Simulation summary

formula & space group & system & functional & remark & result & lab value \\
\hline
GdNaO$_2$ & R-3m, no. 166 & - & r2SCAN & - & volume 14.3 Å³/atom & GdNaO2 (I41/amd): volume = 14.28 Å³/atom (diffraction) \\
ordered OsGe$_{0.5}$Si$_{0.5}$(111) surface & P2$_1$, no. 4 & - & r2SCAN & may be polar & surface energy 2.15 J/m2 & - \\
ScLaS$_3$ & Pnma, no. 62 & magnesium on the scandium site (Mg$_\text{Sc}$) & the study of a defect in DD-RSH-CAM (with r2SCAN's lattice and size correction) & - & defect's donor level by DD-RSH-CAM, below the conduction-band bottom 2.78 eV; defect's acceptor level by DD-RSH-CAM, above the valence-band top 0.45 eV; defect's deepest level by DD-RSH-CAM, from the nearer band edge 0.45 eV & - \\
calcite-type aluminum orthoborate & R-3c, no. 167 & - & r2SCAN & - & electronic permittivity by r2SCAN 3.04 & - \\
SbSe$_2$ & C2/m, no. 12 & - & r2SCAN+rVV10 & - & volume 27.4 Å³/atom & - \\
thallium metaborate & R-3, no. 148 & - & r2SCAN & - & density 6.20 g/cm³; energy above competing phases 30 meV/atom; cohesive energy 5.43 eV/atom & - \\
rock-salt lanthanum monoxide & Fm-3m, no. 225 & - & r2SCAN & - & density 7.55 g/cm³; energy above competing phases 15 meV/atom; cohesive energy 6.44 eV/atom; states at Fermi level 0.52 per eV per atom & - \\
Ge2Se3S & I212121 & (101) surface & band alignment in G0W0 (on r2SCAN's bands) & about 1.1 eV less on a face of like energy & ionisation energy by G0W0 at the most stable face 7.22 eV; electron affinity by G0W0 5.15 eV & - \\
ReWB$_4$(001) surface & Pmma, no. 51 & - & r2SCAN & - & surface energy 3.25 J/m2 & - \\
V$_2$CuO$_5$ & P1, no. 1 & - & r2SCAN & - & formation energy -2.19 eV/atom & - \\
YCuZn & Pnma & - & r2SCAN & - & volume 18.5 Å³/atom & - \\
CuErO$_2$ & I4$_1$/amd, no. 141 & - & HSE06 & - & volume 12.9 Å³/atom & - \\
Mg$_4$YbLi$_4$(310) surface & I4/mmm, no. 139 & - & r2SCAN & - & surface energy 0.72 J/m2 & - \\
Sc$_2$AsS & P4/nmm, no. 129 & - & r2SCAN & - & shear modulus 65 GPa; Young's modulus 160 GPa & - \\
Ba2La2Bi3 & P213 & - & r2SCAN+rVV10 & - & density 7.38 g/cm³; energy above competing phases 76 meV/atom; cohesive energy 4.08 eV/atom; states at Fermi level 0.71 per eV per atom & - \\
Al$_2$InScO$_6$ & Pna2$_1$, no. 33 & - & r2SCAN & - & density 4.69 g/cm³; energy above competing phases 58 meV/atom; cohesive energy 6.09 eV/atom & - \\